| crystal | symmetry | system | theory | atomic volume [Å3/atom] | expt. |
|---|---|---|---|---|---|
| MgTe | Fm-3m | - | PBE+D3 | 26.0 | MgTe (P63mc): volume 32.42 Å³/atom (diffraction) |
| gamma-MoC | P-6m2 | +1.5% axial strain in the [11-20] direction | PET-OMat-S (machine-learned potential) | 10.5 | - |
| α-Ti | - | - | r2SCAN meta-GGA | 17.3 | volume 17.66 Å³/atom (diffraction) |
| TiWC | P3m1 | - | PET-OMat-S (machine-learned potential) | 12.7 | - |